Computed values

crystal  space group  system  method  remark  result  experimental value
GaAlNa2S4  I-42m, tetragonal  -  SevenNet-l3i5+D3(BJ) (machine-learned potential)  -  C44 19.93 GPa; Poisson's ratio (Hill) 0.261; polycrystalline P-wave velocity 4.852 km/s; polycrystalline transverse sound velocity 2.759 km/s; θ_D from elastic constants 341.4 K  -
La2AgSi  Fm-3m  -  DFT (PBEsol)  -  C44 27.25 GPa; isotropically averaged Drude plasma energy 3.035 eV; ρ_0λ averaged over transport directions 18.40 10⁻¹⁶ Ω m²; Poisson's ratio (Hill) 0.359; polycrystalline P-wave velocity 3.665 km/s; polycrystalline transverse sound velocity 1.718 km/s  -
HgCd4S3Te2  R3m, rhombohedral  -  Stillinger-Weber (force field)  -  C44 24.60 GPa; Poisson's ratio (Hill) 0.290; polycrystalline P-wave velocity 3.812 km/s; polycrystalline transverse sound velocity 2.075 km/s; θ_D from elastic constants 226.3 K  -
Zr2MoAg  P4/mmm  -  SevenNet-l3i5 (machine-learned potential)  doubtful: it relaxed to a cell whose proportions differ from the given one's by over 8%  C44 25.56 GPa; Poisson's ratio (Hill) 0.407; polycrystalline P-wave velocity 4.240 km/s; polycrystalline transverse sound velocity 1.678 km/s; θ_D from elastic constants 208.6 K  -
AlInSrSe4  P4/nbm, tetragonal  -  PET-MAD-S 1.6 (machine-learned potential)  -  C44 15.43 GPa; maximum zone-centre vibrational frequency of the computational cell 387.2 cm⁻¹; Poisson's ratio (Hill) 0.264; polycrystalline P-wave velocity 3.525 km/s; polycrystalline transverse sound velocity 1.997 km/s; θ_D from elastic constants 215.4 K  -
Ge2Sb2Se5  R3m  -  rev-vdW-DF2  -  C44 8.72 GPa; Poisson's ratio (Hill) 0.324  -
Ir5Cr  P-62m, hexagonal  -  SevenNet-l3i5 (machine-learned potential)  -  C44 92.64 GPa; Poisson's ratio (Hill) 0.358; polycrystalline P-wave velocity 4.839 km/s; polycrystalline transverse sound velocity 2.275 km/s; θ_D from elastic constants 315.3 K  -
AlIn4P2As3  R3m, rhombohedral  -  PET-OMat-S (machine-learned potential)  -  C44 26.03 GPa; Poisson's ratio (Hill) 0.269; hardness (Vickers, empirical estimate) 4.478 GPa; polycrystalline P-wave velocity 4.450 km/s; polycrystalline transverse sound velocity 2.501 km/s; θ_D from elastic constants 275.9 K  -
Cu6AgGe  P-6m2, hexagonal  -  MACE-MPA-0 (machine-learned potential)  -  C44 30.35 GPa; Poisson's ratio (Hill) 0.367; polycrystalline P-wave velocity 4.351 km/s; polycrystalline transverse sound velocity 1.993 km/s; θ_D from elastic constants 282.8 K  -
AlInYLa  F-43m, cubic  -  DFT (PBEsol)  -  C44 53.51 GPa; Poisson's ratio (Hill) 0.290  -
AlVC2  P3m1, trigonal  -  PET-OMat-S (machine-learned potential)  -  C44 84.34 GPa; Poisson's ratio (Hill) 0.303; polycrystalline P-wave velocity 8.046 km/s; polycrystalline transverse sound velocity 4.280 km/s; θ_D from elastic constants 640.8 K  -
GaRhV  I4mm, tetragonal  -  MACE-MPA-0 (machine-learned potential)  -  C44 93.74 GPa; Poisson's ratio (Hill) 0.291; polycrystalline P-wave velocity 5.357 km/s; polycrystalline transverse sound velocity 2.907 km/s; θ_D from elastic constants 400.6 K  -
ScTlFr2Cl6  Fm-3m, cubic  -  DFT (PBEsol)  -  C44 3.46 GPa; Poisson's ratio (Hill) 0.342  -
Ir2Nb  I4/mmm, tetragonal  -  HSE06 hybrid DFT  doubtful: it relaxed to a cell whose proportions differ from the given one's by over 8%  C44 62.64 GPa  -
AlZnIr2  P4/mmm, tetragonal  -  PET-OMat-S (machine-learned potential)  -  C44 117.4 GPa; Poisson's ratio (Hill) 0.289; polycrystalline P-wave velocity 4.934 km/s; polycrystalline transverse sound velocity 2.686 km/s; θ_D from elastic constants 371.7 K  -
Sc3Cu4Si2  P-62m  -  PET-MAD-S 1.6 (machine-learned potential)  -  C44 78.73 GPa; Poisson's ratio (Hill) 0.253; polycrystalline P-wave velocity 5.936 km/s; polycrystalline transverse sound velocity 3.416 km/s; θ_D from elastic constants 454.7 K  -
SnCdAgNaS4  I-4, tetragonal  -  MACE-MPA-0 (machine-learned potential)  -  C44 16.36 GPa; Poisson's ratio (Hill) 0.367; polycrystalline P-wave velocity 3.804 km/s; polycrystalline transverse sound velocity 1.742 km/s; θ_D from elastic constants 196.1 K  -
Y3IrPd2Al3  P-62m  -  PET-OMat-S (machine-learned potential)  -  C44 41.84 GPa; Poisson's ratio (Hill) 0.371; polycrystalline P-wave velocity 4.371 km/s; polycrystalline transverse sound velocity 1.978 km/s; θ_D from elastic constants 245.0 K  -
ordered InP0.125As0.875  R3m, rhombohedral  -  PET-OMat-S (machine-learned potential)  -  C44 23.30 GPa; Poisson's ratio (Hill) 0.273; hardness (Vickers, empirical estimate) 3.992 GPa; polycrystalline P-wave velocity 4.022 km/s; polycrystalline transverse sound velocity 2.249 km/s; θ_D from elastic constants 241.9 K  -
AlSc2K3Sb3H3  R3, rhombohedral  -  PET-MAD-S 1.6+D3(BJ) (machine-learned potential)  -  C44 15.24 GPa; Poisson's ratio (Hill) 0.262; polycrystalline P-wave velocity 3.435 km/s; polycrystalline transverse sound velocity 1.951 km/s; θ_D from elastic constants 216.2 K  -
PtLaAsO  P4/nmm, tetragonal  -  MACE-MPA-0 (machine-learned potential)  -  C44 33.16 GPa; Poisson's ratio (Hill) 0.345; polycrystalline P-wave velocity 3.621 km/s; polycrystalline transverse sound velocity 1.764 km/s; θ_D from elastic constants 224.3 K  -
Ga6InAs7  I-4m2, tetragonal  -  PET-MAD-S 1.6 (machine-learned potential)  -  C44 48.43 GPa; Poisson's ratio (Hill) 0.244; hardness (Vickers, empirical estimate) 5.707 GPa; polycrystalline P-wave velocity 4.583 km/s; polycrystalline transverse sound velocity 2.666 km/s; θ_D from elastic constants 307.0 K  -
WC-type niobium nitride  P-6m2, hexagonal  at 2.5 GPa  PET-OMAD-S (machine-learned potential)  -  C44 189.8 GPa; Poisson's ratio (Hill) 0.242; polycrystalline P-wave velocity 8.181 km/s; polycrystalline transverse sound velocity 4.776 km/s; θ_D from elastic constants 718.4 K  NbN (hexagonal epsilon-NbN, P63/mmc) at ambient pressure: Poisson's ratio = 0.272 (ceramic, 300 K, ultrasonic interferometry), longitudinal speed of sound = 8.77 km/s (ceramic, 300 K, ultrasonic interferometry), transverse speed of sound = 4.91 km/s (ceramic, 300 K, ultrasonic interferometry); NbN (phase not stated) at ambient pressure: Debye temperature = 309 K
SnAlSc  I4/mmm, tetragonal  -  PET-OMat-S (machine-learned potential)  -  C44 14.86 GPa; Poisson's ratio (Hill) 0.325; polycrystalline P-wave velocity 4.580 km/s; polycrystalline transverse sound velocity 2.335 km/s; θ_D from elastic constants 280.8 K  -
Ga4PAs2Sb  I-4, tetragonal  -  GFN1-xTB (tight binding)  -  C44 37.23 GPa; Poisson's ratio (Hill) 0.289; hardness (Vickers, empirical estimate) 4.413 GPa; polycrystalline P-wave velocity 4.495 km/s; polycrystalline transverse sound velocity 2.448 km/s; θ_D from elastic constants 278.9 K  -
PbCdP2  I-42d, tetragonal  -  PET-OMAD-S (machine-learned potential)  -  C44 32.75 GPa; Poisson's ratio (Hill) 0.311; polycrystalline P-wave velocity 3.803 km/s; polycrystalline transverse sound velocity 1.990 km/s; θ_D from elastic constants 222.3 K  -
NiRuLaP2  I-4m2, tetragonal  -  MACE-MPA-0 (machine-learned potential)  -  C44 33.19 GPa; Poisson's ratio (Hill) 0.326; polycrystalline P-wave velocity 4.793 km/s; polycrystalline transverse sound velocity 2.433 km/s; θ_D from elastic constants 315.3 K  -
BaSr2SnO  P4/mmm  -  HSE06 hybrid DFT  -  C44 32.66 GPa; Poisson's ratio (Hill) 0.195; polycrystalline P-wave velocity 4.199 km/s; polycrystalline transverse sound velocity 2.585 km/s; θ_D from elastic constants 275.9 K  -
Al7P5As2  R3m, rhombohedral  -  SevenNet-l3i5+D3(BJ) (machine-learned potential)  -  C44 32.69 GPa; Poisson's ratio (Hill) 0.313; hardness (Vickers, empirical estimate) 5.775 GPa; polycrystalline P-wave velocity 7.083 km/s; polycrystalline transverse sound velocity 3.692 km/s; θ_D from elastic constants 446.8 K  -
lithium gallium telluride  P-4m2, tetragonal  -  PET-MAD-S 1.6+D3(BJ) (machine-learned potential)  -  C44 16.35 GPa; Poisson's ratio (Hill) 0.287; polycrystalline P-wave velocity 3.332 km/s; polycrystalline transverse sound velocity 1.820 km/s; θ_D from elastic constants 197.0 K  -
Bi2MgO6  P-31m, trigonal  -  PET-OMAD-S (machine-learned potential)  -  C44 47.34 GPa; Poisson's ratio (Hill) 0.315; polycrystalline P-wave velocity 4.297 km/s; polycrystalline transverse sound velocity 2.234 km/s; θ_D from elastic constants 317.3 K  -
Zn3Mg3S5Se  P3m1, trigonal  -  PET-OMAD-S (machine-learned potential)  -  C44 17.26 GPa; Poisson's ratio (Hill) 0.343; polycrystalline P-wave velocity 5.273 km/s; polycrystalline transverse sound velocity 2.578 km/s; θ_D from elastic constants 310.6 K  -